Formula; Symmetry; Functional; Shear modulus [GPa]; Young's modulus [GPa]; experiment
CsNbO₂F₂; Pc, #7; PBEsol; 23; 60; -
Tb₅Fe₁₂Sb₇; P4/mmm, #123; r2SCAN; 40; 103; -
NbMoO₂F₆; C2, #5; r2SCAN+U+rVV10; 38; 90; -
Pt5AlTe2; I4/mmm; r2SCAN+D4; 47; 113; -
GaAl₂BO₆; Pnma, #62; r2SCAN; 129; 325; -
MoTc₆Ni; P6̄m2, #187; PBEsol; 124; 328; -
GeSi4S6; F-43m; r2SCAN; 27; 66; -
Dy₆ReO₁₂; R3̄, #148; r2SCAN; 52; 141; -
CdIn2SnAs4; I-4; r2SCAN+rVV10; 27; 70; -
tetragonal CrB; I4₁/amd, #141; PBEsol; 245; 586; -
defect chalcopyrite CdAl₂Te₄; I4̄, #82; r2SCAN+rVV10; 18; 46; -
NaW₃Te₃; P6₃/m, #176; r2SCAN+rVV10; 23; 59; -
V₃Mn₁₅Fe₃Si₇; R3, #146; r2SCAN; 133; 325; -
LiNiO₂; P2₁/c, #14; r2SCAN+U; 97; 235; -
TlBiTe₂; P6₃/mmc, #194; r2SCAN+rVV10; 17; 44; -
Ti₅Pt₃; P6₃/mcm, #193; PBEsol; 62; 166; -
delafossite CuTaN2; R-3m; r2SCAN; 67; 183; -
Sc₂Se₃; R3̄m, #166; r2SCAN; 17; 41; -
L12 Ni3Sn; Pm-3m; PBEsol; 87; 228; -
CaPo; Fm3̄m, #225; r2SCAN+rVV10; 24; 59; -
Nb2FeOsSb2; P-4m2; r2SCAN; 82; 214; -
K₃AgAl₄O₈; P2₁/c, #14; r2SCAN+rVV10; 42; 108; -
Lu2Cu6ScIn3O12; P-31m; r2SCAN+U; 40; 109; -
2H-MoS₂; P6₃/mmc, #194; r2SCAN+D4; 32; 79; Young's modulus = 330 GPa (suspended thin sheets, average)
MgZn₂NF₃; P4/mmm, #123; r2SCAN; 69; 175; -
Ti₂CN; P4/mmm, #123; r2SCAN; 214; 513; Ti2CN (alloy, Fm-3m): Young's modulus = 430 GPa (sound velocity)
ZrNiGe half-Heusler; -; PBEsol; 87; 218; -
FeNiP₆; C2/m, #12; r2SCAN; 120; 284; -
B8AsP; R3m; r2SCAN+rVV10; 168; 387; -
InSb3O6; C2; r2SCAN+rVV10; 37; 93; -
TaW₂; P3̄m1, #164; r2SCAN; 110; 292; -
Te₂O₅; C2/c, #15; r2SCAN+rVV10; 48; 116; -